Computed values

HfSi3O8 in P3, No. 143 / HSE06@PBE / theoretical minimum direct band gap: 6.769 eV
ScBN2 in R3m, No. 160 / GW (G0W0@PBE) / theoretical minimum direct band gap: 3.662 eV
ordered Ga0.8Al0.2Sb in I-4, No. 82 / PBE (remark: doubtful: the gap is so narrow that the bands may be crossed or inverted) / theoretical minimum direct band gap: 0.024 eV; vs measured: Ga0.8Al0.2Sb (alloy, F-43m): band gap = 0.94 eV (300 K, cast ingot, p-type 8.6e17 to 2.8e18 cm-3, optical)
AlNbAs2Br2, two-dimensional (2D) nanosheet, strained -1.6% along both in-plane axes / HSE06@PBE / theoretical minimum direct band gap: 1.250 eV
Ga5AlP2As4 in R3, No. 146 / PBE / theoretical minimum direct band gap: 0.678 eV
zinc-blende CdTe in F-43m / GW (G0W0@PBE) / theoretical minimum direct band gap: 1.326 eV; vs measured: band gap = 1.5 eV (sphalerite, at Γ)
ordered In0.5Al0.5P0.5Sb0.5 in Pmm2, No. 25 / r²SCAN / theoretical minimum direct band gap: 0.652 eV
rock-salt SnTe, P = 0.5 GPa / PBE0 (remark: doubtful: the run may have ended in a false, metastable or unconverged electronic or spin state) / theoretical minimum direct band gap: 0.555 eV; vs measured: SnTe (rock salt, Fm-3m) at ambient pressure: band gap = 0.18 eV
SnSe, two-dimensional (2D) nanosheet / PBEsol / theoretical minimum direct band gap: 0.690 eV
cubic LaAlO3 in Pm-3m, No. 221 / GW (G0W0@PBE) / theoretical minimum direct band gap: 4.783 eV; vs measured: LaAlO3 (perovskite, R-3c): band gap = 5.6 eV
AlSb in F-43m, No. 216, -0.8% axial strain in the [110] direction / GW (G0W0@PBE) / theoretical minimum direct band gap: 2.312 eV; vs measured: unstrained AlSb (F-43m): smallest direct gap = 2.21 eV (298 K)
In2YAlN4 in Cm, No. 8 / HSE06 / theoretical minimum direct band gap: 1.964 eV
Li2PdH4 in I4/mmm, No. 139 / PBEsol / theoretical minimum direct band gap: 1.990 eV
SnSe2, sheet, +1.2% uniaxial strain in its plane, at right angles to a shortest lattice vector / HSE06@PBE / theoretical minimum direct band gap: 1.738 eV
LiICl2 in R-3m, at 1.5 GPa / LDA / theoretical minimum direct band gap: 1.702 eV
ordered AlP0.5Sb0.375As0.125 in R3m, No. 160, ε_biax = -1.5% in the (0001) plane / LDA / theoretical minimum direct band gap: 0.348 eV